Compound; Symmetry; Functional; Result; measured
orthorhombic strontium plumbate; Pnma; rVV10; "lattice parameter a 6.138 Å; lattice constant b 8.482 Å; lattice constant c 5.965 Å"; a = 5.951 Å (powder X-ray diffraction, on the paper's own axes)
orthorhombic La4310; Cmce; BEEF-vdW; ΔHf -2.38 eV/atom; -
C15 Mo2Zr; Fd-3m; revPBE+D3; K0 204 GPa; bulk modulus 200.4 GPa
Heusler-type trimanganese silicide; -; r²SCAN+D3; atomic volume 11.1 Å^3/atom; volume 11.71 Å³/atom (diffraction)